Computed values

CHGNet 0.3.0 (machine-learned potential) run on LaPdSi2 (space group Cmcm, #63), (001)-plane biaxial strain: +2.25% finished: strain energy = 5.772 meV atom⁻¹, ⟨σ∥⟩ (tension positive) = 2.101 GPa
DFT-LDA run on CaSc2Te4 (space group I422, #97) finished: computed energy band gap = 0.71 eV
HSE06+BSE run on YGeTaO6 (space group P312, #149), -3% biaxial strain parallel to (0001), zero out-of-plane strain finished: Eb^exc of the direct-exciton ground state = 0.714 eV, EX (lowest bright state) = 4.952 eV, photon energy at which the absorption coefficient reaches 10 μm⁻¹ = 4.890 eV, R(589 nm) = 13.13 %, n at 589 nm = 2.137
MACE-MPA-0 (machine-learned potential) run on Al3S4 (space group Fd-3m, #227) finished: formation enthalpy = -0.93 eV/atom
evGW0@r2SCAN run on CsAgCdTe2 (space group I-4m2, #119) finished: computed energy band gap = 2.12 eV
r2SCAN meta-GGA run on Heusler TiCo2Al finished: electronic DOS in a window of about ±0.2 eV centered on the Fermi energy = 0.294 states/eV per atom, Fermi-surface average of vF = 4.629 10⁵ m/s, spin polarization near the Fermi level = 98.97 %, G_Hill = 115.5 GPa, isotropic Young's modulus in the Voigt–Reuss–Hill (VRH) scheme = 287.2 GPa, elastic stiffness coefficient c11 = 307.1 GPa
r2SCAN+rVV10 run on TiPt2S2Se4 (space group Cm, #8), using the ZrPt2S2Se4 cell parameters finished: me* = 0.65 m₀
GGA-PBEsol run on YSc2In2N5 (space group I4/mmm, #139) finished: hole effective mass mh* harmonically averaged over directions = 0.318 m₀
CHGNet 0.3.0+D3(BJ) (machine-learned potential) run on Al2Te3 (space group I41md, #109), uniaxial strain ε = +2.4% along [110] finished: strain energy = 0.301 meV atom⁻¹, uniaxial tensile stress (negative in compression) = 0.198 GPa
GGA-PBEsol run on BaAgBi (space group P63/mmc), +3% biaxial strain in the (11-20) plane finished: strain along the (11-20) plane normal = -1.763 %
DFT-LDA run on Sc2Se2Te (space group Immm, #71), (001)-plane biaxial strain: +1% finished: hole effective mass mh* harmonically averaged over directions = 0.204 m₀, strain energy = 1.938 meV atom⁻¹, ⟨σ∥⟩ (tension positive) = 1.277 GPa
r2SCAN meta-GGA run on La2Fe17 (space group R-3m), +2% biaxial strain in the (0001) plane finished: computed energy band gap = 0.00 eV
GGA-PBEsol run on NaGaCl3Br (space group P1) finished: mean atomic volume = 29.7 Å³ per atom
r2SCAN meta-GGA run on Sr2Zn2InGa5 (space group C2) finished: length of lattice vector a = 6.232 Å, unit cell dimension b = 11.04 Å, unit-cell edge length c = 6.217 Å, theoretical density = 5.972 g/cm3, average nearest-neighbor distance = 2.718 Å, cell angle beta (conventional cell) = 90.13 °
MACE-MPA-0 (machine-learned potential) run on Zr2MnIr2CuAl2 (space group P-4m2, #115) (remark: without LO-TO splitting) finished: ω_max(Γ) = 283 cm^-1
PBEsol+DMFT run on CdMoF6 (space group R-3, #148) finished: largest long-lived d-shell local moment in the paramagnetic state = 1.864 Bohr magnetons, maximum instantaneous local moment of a d shell = 2.089 Bohr magnetons
HSE06 hybrid DFT run on NiGeF4 (space group C2/c, #15) finished: computed energy band gap = 4.61 eV
r2SCAN meta-GGA run on SnVF5 (space group Immm, #71), FM ordering finished: length of lattice vector a = 3.911 Å, unit cell dimension b = 6.899 Å, unit-cell edge length c = 8.439 Å, theoretical density = 3.861 g/cm3, average nearest-neighbor distance = 1.991 Å
HSE06 hybrid DFT run on IrAuS4 (space group P2/m, #10), +2.25% biaxial strain parallel to (001), zero out-of-plane strain finished: average nearest-neighbor distance = 2.290 Å, distance from iridium to the closest atom in its first coordination shell = 2.364 Å, d_max from Ir to its first coordination shell = 2.396 Å
BEEF-vdW run on Ta3Mo2CN4 (space group P3m1, #156) finished: mean atomic volume = 10.8 Å³ per atom
r2SCAN meta-GGA run on FeCo3 (space group I4/mmm, #139) finished: electronic DOS in a window of about ±0.2 eV centered on the Fermi energy = 0.659 states/eV per atom, Fermi-surface average of vF = 4.527 10⁵ m/s, spin polarization near the Fermi level = -60.96 %, G_Hill = 64.90 GPa, isotropic Young's modulus in the Voigt–Reuss–Hill (VRH) scheme = 175.8 GPa, elastic stiffness coefficient c11 = 228.7 GPa
r2SCAN meta-GGA run on Pd2NiSi2 (space group P3m1) finished: formation enthalpy = -0.09 eV/atom
r2SCAN+D3(BJ) run on bcc Ar (space group Im-3m) (remark: doubtful: two programs disagree under rVV10) finished: mean atomic volume = 38.1 Å³ per atom
r2SCAN meta-GGA run on Pb4CaO5 (space group I4/m) finished: hole effective mass mh* harmonically averaged over directions = 0.650 m₀, G_Hill = 25.30 GPa, isotropic Young's modulus in the Voigt–Reuss–Hill (VRH) scheme = 64.19 GPa, elastic stiffness coefficient c11 = 65.79 GPa, elastic stiffness coefficient c12 = 16.89 GPa
r2SCAN meta-GGA run on Zr3O (space group P6322, #182) finished: mean atomic volume = 18.0 Å³ per atom [expt.: Zr3O (R-3c): volume 17.83 Å³/atom (diffraction)]
evGW0@r2SCAN run on Ge4SeTe3 (space group Pmc21, #26), (001)-plane biaxial strain: +3% finished: computed energy band gap = 0.64 eV
MS2 run on CaIn2S4 (space group I422, #97) finished: me* = 0.30 m₀
TM run on Ti2FeIr2PdTl2 (space group P-4m2, #115) finished: electronic DOS in a window of about ±0.2 eV centered on the Fermi energy = 0.443 states/eV per atom
r2SCAN+rVV10 run on Zr2HfSn2Se10 (space group P3m1, #156) finished: computed lowest direct bandgap = 1.242 eV
PET-OMat-S (machine-learned potential) run on Ba2Rh2Zn (space group R-3m, #166) finished: formation enthalpy = -0.26 eV/atom
EAM (force field) run on Fe5Cu3 (space group R-3m) finished: mean atomic volume = 11.9 Å³ per atom
optB88-vdW run on α-WB (space group I41/amd, #141) (remark: doubtful: it includes the strain energy of another functional's geometry) finished: formation enthalpy = -0.33 eV/atom [expt.: formation enthalpy -66.1 kJ/mol (tetragonal, 298 K)]